Simulation summary

Q: What does DFT-PBEsol give for antifluorite Rb2Te (Fm-3m, cubic)?
A: The crystallographic density D_x is 3.309 g/cc, the mean NN distance is 3.651 Å, the cell length a is 8.431 Å and the mean distance d_avg of the 8 nearest atoms from the Te site is 3.651 Å.
Measurements on it find a = 8.49 Å (powder). Measurements on Rb2Te (phase not stated) find a density of 3.62 g/cm³ (pycnometric).

Task: estimate the DFT-PBEsol result for LiC (Immm, orthorhombic) (-1.5% (100) biaxial strain).
Answer: V/N 11.1 A^3/atom
In the lab, unstrained LiC (Immm) shows a volume of 11.99 Å³/atom (diffraction).

Task: estimate the PBE0@PBE result for SnGe2SiO8 (Pmmm, orthorhombic) (+1.5% (001) biaxial strain).
Answer: theoretical E_g^dir 3.502 eV

Task: estimate the DFT-r2SCAN result for Li2ZrF6 (P-31m, trigonal) (remark: doubtful).
Answer: direction-averaged hole mass m_h (harmonic mean) 2.358 m_e

Q: What does DFT-r2SCAN give for LiNb2O5 (Pnma, orthorhombic) (keeping the LiV2O5 lattice) (remark: doubtful: a missing or small moment may come from starting with too little spin, or none)?
A: The theoretical band gap is 0.00 eV.

Q: What does DFT-r2SCAN give for HfTi2CN2 (P3m1, trigonal)?
A: The crystallographic density D_x is 8.297 g/cc, the mean NN distance is 2.166 Å, the cell length a is 3.104 Å, the c-axis length is 7.539 Å and the mean distance d_avg of the 6 nearest atoms from the Ti site is 2.165 Å.

Task: estimate the PBEsol+U result for a two-dimensional structure of WMoO6 (uniaxially strained by +1% along a shortest lattice vector).
Answer: direction-averaged hole mass m_h (harmonic mean) 1.198 m_e

Task: estimate the SevenNet-l3i5 (machine-learned potential) result for ZnTiCTe (R3m).
Answer: V/N 21.5 A^3/atom

Task: estimate the HSE06@PBE result for AlGaN2 (P3m1, trigonal) (-3% (11-20) biaxial strain).
Answer: theoretical band gap 4.46 eV

Task: estimate the DFT-PBE result for A-type La2O3 (under uniaxial strain of +2% in the [1-100] direction).
Answer: cell length a 3.987 Å, c-axis length 6.171 Å, crystallographic density D_x 6.478 g/cc, mean NN distance 2.441 Å, d_min(O–first shell) 2.376 Å and first-shell O bond distance (max.) 2.841 Å
When unstrained La2O3 (P-3m1) is measured, the density is 6.51 g/cm³ (approximate). When unstrained La2O3 (hexagonal, P-3m1) is measured, a = 3.938, c = 6.136 Å.

Q: What does DFT-PBE give for TiO2 (C222_1, orthorhombic)?
A: The E_form is -3.03 eV atom⁻¹.
In the lab, TiO2 (phase not stated) shows a formation enthalpy of -944 kJ/mol (298 K).

Q: What does DFT-PBE give for alpha-Si3N4 (P31c, trigonal) (-3% (0001) biaxial strain)?
A: The V/N is 10.2 A^3/atom.
In experiments on unstrained Si3N4 (P31c), the volume is 10.49 Å³/atom (diffraction).

Task: estimate the DFT-PBEsol result for Be2ZnCdO4 (Pm, monoclinic) (under uniaxial strain of -1% in the [100] direction).
Answer: V/N 9.7 A^3/atom

Task: estimate the DFT-PBE result for BaSrTi2O6 (Pm, monoclinic) (under uniaxial strain of +1.5% in the [100] direction).
Answer: cell length a 4.095 Å, lattice constant b 3.955 Å, c-axis length 7.982 Å, crystallographic density D_x 5.352 g/cc, mean NN distance 2.060 Å and d_min(Ti–first shell) 1.846 Å

Q: What does DFT (LDA) give for S (P3_221, trigonal)?
A: The theoretical E_g^dir is 1.982 eV.

Task: estimate the DFT-PBE result for TaW3S8 (Pmm2) (at 8 GPa).
Answer: electronic density of states near the Fermi level (within about 0.4 eV) 0.211 states/eV per atom

Task: estimate the DFT-PBEsol result for Sc5AlN6 (Cm).
Answer: bulk modulus B_0 174 GPa

Task: estimate the DFT-PBEsol result for Pt2Ge3 (Pnma, orthorhombic).
Answer: electronic density of states near the Fermi level (within about 0.4 eV) 0.263 states/eV per atom

Q: What does LAK give for Ruddlesden-Popper Sr2TiO4 (I4/mmm, tetragonal) (remark: doubtful)?
A: The average electron effective mass is 0.70 m_e.

Q: What does PBE+D3(BJ) give for ZrS2 (P21/c)?
A: The theoretical band gap is 0.61 eV.
Measurements on ZrS2 (phase not stated) find a band gap of 1.68 eV (indirect).

Q: What does rev-vdW-DF2 give for ScGe2SbTe5 (P3m1, trigonal) (+1% (0001) biaxial strain)?
A: The E(ε) − E(0) is 1.475 meV per atom and the ⟨σ_∥⟩ (tension positive) is 0.818 GPa.

Task: estimate the DFT-PBE result for Ir2PtNiSi4 (Pm).
Answer: average Ir-site bond length (first coordination sphere) 2.564 Å

Q: What does DFT-PBE give for KLaZr2O6 (Pmma, orthorhombic) ((001) biaxial strain, ε_∥ = +1.5%, ε_⊥ = 0)?
A: The mean NN distance is 2.208 Å, the d_min(O–first shell) is 2.075 Å and the first-shell O bond distance (max.) is 2.398 Å.

Task: estimate the PET-OMat-S (machine-learned potential) result for TaNb3Se6 (Pm, monoclinic) (-1% (001) biaxial strain).
Answer: E(ε) − E(0) 1.271 meV per atom and ⟨σ_∥⟩ (tension positive) -1.004 GPa